Calculated properties

formula & space group & theory & remark & K0 [GPa] & measured \\
\hline
Ti4FeNi & Cmmm & GGA-PBEsol & - & 160 & - \\
Ba4CuAu2 & C2/m & GGA-PBEsol & - & 22 & - \\
Ti2Co3IrPt2 & C2/m & MACE-MPA-0 (machine-learned potential) & - & 241 & - \\
Pb2Sn2SSe3 & P4mm & GGA-PBEsol & - & 51 & - \\
GaSiGe2C3N & Pm & HSE & - & 204 & - \\
TiPdZn2 & F-43m & GGA-PBEsol & - & 146 & - \\
Zn4SSe2Te & Amm2 & GGA-PBEsol & - & 63 & - \\
HfZr2N3 & P21/m & r²SCAN & - & 267 & - \\
V3MnGa2C2 & P3m1 & GGA-PBEsol & - & 190 & - \\
Pt4Ag & C2/m & EAM (force field) & - & 213 & - \\
Ti3AgAl4 & P2/m & PET-MAD-S 1.6 (machine-learned potential) & - & 107 & - \\
Mn2CoNi & C2/m & MEAM (force field) & - & 165 & - \\
HgSn3SbAs & P21/m & GGA-PBEsol & - & 54 & - \\
LiO (lithium peroxide) & P-6m2 & GGA-PBEsol & - & 77 & LiO (P63/mmc): bulk modulus 94.77 GPa (powder, synchrotron XRD in a diamond anvil cell to 57 GPa) \\
In2Al3Sb5 & I-4m2 & GGA-PBEsol & - & 49 & - \\
Cd2STe & I-42d & SevenNet-l3i5 (machine-learned potential) & - & 43 & - \\
Rb4TeSSe4 & Cm & r²SCAN & - & 15 & - \\
Mg2CrFeAl2O8 & Imm2 & GGA-PBEsol & not the ground state & 185 & - \\
Ca3Cd4 & Immm & GGA-PBEsol & - & 34 & - \\
In2Al3P3S3 & Pmm2 & r²SCAN & - & 52 & - \\
Ir2CoNi & I-4m2 & r²SCAN & - & 319 & - \\
Zr2TiS3Se3 & Cm & PET-OMat-S+D3(BJ) (machine-learned potential) & - & 38 & - \\
Ga2Ge2O7 & C2/m & GGA-PBEsol & - & 156 & - \\
PtAg8 & I4/mmm & PET-OMat-S (machine-learned potential) & - & 96 & - \\